DFT results

We ran PBE+D3(BJ) on zinc-blende BeS (space group F-43m) (-1% [001] uniaxial strain) and found that its directionally averaged hole effective mass (harmonic mean) is 0.454 mₑ.
When SrYGaO4 (space group I4mm) is calculated with PBE, the calculated Eg^dir is 4.058 eV.
We ran PBEsol on ordered ZnS0.6Te0.4 (space group R3m) (-3% axial strain along [11-20] at fixed cross-section) and found that its average nearest-neighbor distance is 2.376 angstrom, its distance from zinc to the closest atom in its first coordination shell is 2.283 angstrom and its maximum distance from Zn to its first-shell neighbors is 2.606 angstrom.
When Cd8S4Se3Te (space group P3m1) is calculated with Stillinger-Weber (force field), the GH is 33.10 GPa, the E_Hill is 82.85 GPa, the elastic constant C11 is 100.9 GPa, the elastic constant C12 is 34.45 GPa, the elastic constant C13 is 30.69 GPa and the elastic constant C33 is 106.9 GPa.
We ran PBE on cubic double perovskite Sr2ZnMoO6 (+0.75% isotropic strain within the (110) plane) and found that its calculated bandgap energy is 2.04 eV. In the lab, unstrained Sr2ZnMoO6 (I4/m) shows a band gap of 2.7 eV (powder, diffuse reflectance).
When Na6CSe (space group R-3m) is calculated with PBEsol, the formation energy per atom is 0.19 eV atom⁻¹.
We ran SevenNet-l3i5 (machine-learned potential) on HfMoN (space group P3m1) and found that its B0 is 280 GPa.
When B20 MnSi (-2.4% [110] uniaxial strain) is calculated with LDA, the calculated bandgap energy is 0.00 eV. In experiments on unstrained MnSi (P213), the band gap is 0 eV (a metal, no gap).